{"compound": "AgCuIn2S4", "space_group": "I-4", "method": "PBEsol", "length of lattice vector a [Å]": 5.613, "unit-cell parameter c [Å]": 11.29, "density [g/cm3]": 4.941, "avg. NN distance rNN [Å]": 2.360}
{"compound": "InGaAl2P4", "space_group": "Cm", "system": "biaxially strained by -3% in the (001) plane", "method": "PBEsol", "length of lattice vector a [Å]": 12.66, "unit-cell parameter b [Å]": 3.815, "unit-cell parameter c [Å]": 6.954, "density [g/cm3]": 3.624, "avg. NN distance rNN [Å]": 2.348, "shortest bond length from Ga to its first coordination sphere [Å]": 2.313}
{"compound": "SnGe4STe4", "space_group": "R3m", "system": "biaxially strained by -0.75% in the (11-20) plane", "method": "rev-vdW-DF2", "length of lattice vector a [Å]": 4.172, "unit-cell parameter c [Å]": 52.98, "density [g/cm3]": 5.904, "avg. NN distance rNN [Å]": 2.821, "shortest bond length from S to its first coordination sphere [Å]": 2.741, "distance from sulfur to the furthest atom in its first coordination sphere [Å]": 3.034}
{"compound": "Sr2IrCrO6", "space_group": "P4/mmm", "method": "PBE+U", "length of lattice vector a [Å]": 3.943, "unit-cell parameter c [Å]": 8.006}
{"compound": "KCaCrO3", "space_group": "Cmce", "method": "PBE+U", "length of lattice vector a [Å]": 5.603, "unit-cell parameter b [Å]": 11.07, "unit-cell parameter c [Å]": 11.91}
{"compound": "wurtzite indium arsenide", "system": "biaxially strained by +2.4% in the (11-20) plane", "method": "LDA", "length of lattice vector a [Å]": 4.318, "unit-cell parameter c [Å]": 7.169, "density [g/cm3]": 5.561, "avg. NN distance rNN [Å]": 2.629, "shortest bond length from In to its first coordination sphere [Å]": 2.629, "distance from indium to the furthest atom in its first coordination sphere [Å]": 2.661, "observed": "unstrained InAs (wurtzite, P63mc): a = 4.274 Å; unstrained InAs (zincblende, F-43m): density = 5.667 g/cm³"}
{"compound": "SnPbSTe", "space_group": "Pmn21", "system": "-2% biaxial strain in the (010) plane", "method": "rev-vdW-DF2", "length of lattice vector a [Å]": 4.244, "unit-cell parameter b [Å]": 12.06, "unit-cell parameter c [Å]": 4.454, "density [g/cm3]": 7.071, "avg. NN distance rNN [Å]": 2.850, "shortest bond length from Pb to its first coordination sphere [Å]": 2.707}
{"compound": "MnNiAs2", "space_group": "P-3m1", "system": "biaxially strained by -1.2% in the (0001) plane", "method": "PBE", "remark": "not the ground state", "length of lattice vector a [Å]": 3.531, "unit-cell parameter c [Å]": 5.476, "density [g/cm3]": 7.401, "avg. NN distance rNN [Å]": 2.441, "shortest bond length from Ni to its first coordination sphere [Å]": 2.427, "distance from nickel to the furthest atom in its first coordination sphere [Å]": 2.738}
{"compound": "ScSr2TaO6", "space_group": "Pmm2", "system": "ε_[100] = +0.5%, uniaxial", "method": "PBE", "length of lattice vector a [Å]": 4.087, "unit-cell parameter b [Å]": 8.218, "unit-cell parameter c [Å]": 4.071, "density [g/cm3]": 6.037, "avg. NN distance rNN [Å]": 2.139, "shortest bond length from Ta to its first coordination sphere [Å]": 1.957}
{"compound": "MgZnSe2", "space_group": "P4/mmm", "method": "PBE", "length of lattice vector a [Å]": 3.848, "unit-cell parameter c [Å]": 5.446, "density [g/cm3]": 5.099, "avg. NN distance rNN [Å]": 2.721, "shortest bond length from Zn to its first coordination sphere [Å]": 2.721, "distance from zinc to the furthest atom in its first coordination sphere [Å]": 2.723}
{"compound": "SrNi2Ge2", "space_group": "I4/mmm", "method": "PBE", "length of lattice vector a [Å]": 4.194, "unit-cell parameter c [Å]": 10.33, "density [g/cm3]": 6.405, "avg. NN distance rNN [Å]": 2.566, "shortest bond length from Sr to its first coordination sphere [Å]": 3.302, "distance from strontium to the furthest atom in its first coordination sphere [Å]": 4.194, "observed": "a = 4.181, c = 10.251 Å (powder XRD)"}
{"compound": "Al5InN6", "space_group": "P31m", "method": "PBE", "length of lattice vector a [Å]": 5.542, "unit-cell parameter c [Å]": 5.148, "density [g/cm3]": 4.048, "avg. NN distance rNN [Å]": 1.920, "shortest bond length from Al to its first coordination sphere [Å]": 1.877, "distance from aluminum to the furthest atom in its first coordination sphere [Å]": 1.941}
{"compound": "SnGeO4", "system": "2D sheet", "method": "PBEsol", "length of lattice vector a [Å]": 3.031, "unit-cell parameter b [Å]": 5.259, "avg. NN distance rNN [Å]": 1.963, "thickness t measured between outermost atomic centres [Å]": 1.997, "shortest bond length from Sn to its first coordination sphere [Å]": 2.065, "distance from tin to the furthest atom in its first coordination sphere [Å]": 2.087}
{"compound": "PbSnI6", "space_group": "R3", "method": "PBE+D3(BJ)", "length of lattice vector a [Å]": 7.565, "unit-cell parameter c [Å]": 19.80, "density [g/cm3]": 5.521, "avg. NN distance rNN [Å]": 2.947, "shortest bond length from Sn to its first coordination sphere [Å]": 2.907, "distance from tin to the furthest atom in its first coordination sphere [Å]": 2.918}
{"compound": "B2 cobalt aluminide", "space_group": "Pm-3m", "system": "ε_[111] = +3%, uniaxial", "method": "PBEsol", "length of lattice vector a [Å]": 2.841, "density [g/cm3]": 6.228, "avg. NN distance rNN [Å]": 2.441, "shortest bond length from Al to its first coordination sphere [Å]": 2.441, "distance from aluminum to the furthest atom in its first coordination sphere [Å]": 2.518, "mean strain normal to the load axis [%]": -0.556, "observed": "unstrained CoAl (β, Pm-3m): a = 2.854 Å; unstrained CoAl (B2, Pm-3m): density = 6.14 g/cm³ (from lattice parameters)"}
{"compound": "Sn2GeSiO8", "space_group": "Pm", "system": "biaxially strained by -1.5% in the (001) plane", "method": "PBEsol", "length of lattice vector a [Å]": 4.436, "unit-cell parameter b [Å]": 2.970, "unit-cell parameter c [Å]": 9.328, "density [g/cm3]": 6.299, "avg. NN distance rNN [Å]": 1.897, "shortest bond length from O to its first coordination sphere [Å]": 1.764}
{"compound": "TaMoN2", "space_group": "P3m1", "method": "r2SCAN", "length of lattice vector a [Å]": 2.888, "unit-cell parameter c [Å]": 11.54, "density [g/cm3]": 12.14, "avg. NN distance rNN [Å]": 2.186, "shortest bond length from Mo to its first coordination sphere [Å]": 2.144, "distance from molybdenum to the furthest atom in its first coordination sphere [Å]": 2.235}
{"compound": "WMo3N4", "space_group": "P-6m2", "method": "LDA", "length of lattice vector a [Å]": 2.825, "unit-cell parameter c [Å]": 11.29, "density [g/cm3]": 11.23, "avg. NN distance rNN [Å]": 2.135, "shortest bond length from W to its first coordination sphere [Å]": 2.117, "distance from tungsten to the furthest atom in its first coordination sphere [Å]": 2.117}
{"compound": "TaCoAl", "space_group": "Cmmm", "method": "PBEsol", "length of lattice vector a [Å]": 3.801, "unit-cell parameter b [Å]": 11.90, "unit-cell parameter c [Å]": 3.695, "density [g/cm3]": 10.61, "avg. NN distance rNN [Å]": 2.651, "shortest bond length from Al to its first coordination sphere [Å]": 2.651}
{"compound": "CoNi4Cu5", "space_group": "P-6m2", "system": "biaxially strained by +3% in the (0001) plane", "method": "PBEsol", "length of lattice vector a [Å]": 2.540, "unit-cell parameter c [Å]": 20.16, "density [g/cm3]": 9.018, "avg. NN distance rNN [Å]": 2.490, "shortest bond length from Cu to its first coordination sphere [Å]": 2.488, "distance from copper to the furthest atom in its first coordination sphere [Å]": 2.540}
{"compound": "Li2Ni3SbO8", "space_group": "R-3m", "system": "biaxially strained by +1.5% in the (0001) plane", "method": "PBEsol", "length of lattice vector a [Å]": 5.867, "unit-cell parameter c [Å]": 14.46, "density [g/cm3]": 5.080, "avg. NN distance rNN [Å]": 1.950, "shortest bond length from Sb to its first coordination sphere [Å]": 2.005, "distance from antimony to the furthest atom in its first coordination sphere [Å]": 2.005}
{"compound": "ScGaAl2O6", "space_group": "R3", "method": "r2SCAN", "length of lattice vector a [Å]": 4.975, "unit-cell parameter c [Å]": 13.24, "density [g/cm3]": 4.643, "avg. NN distance rNN [Å]": 1.896}
{"compound": "GeSi3", "space_group": "R3m", "method": "PBE", "length of lattice vector a [Å]": 3.911, "unit-cell parameter c [Å]": 19.16, "density [g/cm3]": 3.079, "avg. NN distance rNN [Å]": 2.380}
{"compound": "La2CoCuSb4", "space_group": "P-4m2", "method": "PBEsol", "length of lattice vector a [Å]": 4.385, "unit-cell parameter c [Å]": 9.894, "density [g/cm3]": 7.746, "avg. NN distance rNN [Å]": 2.870, "shortest bond length from La to its first coordination sphere [Å]": 3.241, "distance from lanthanum to the furthest atom in its first coordination sphere [Å]": 3.726}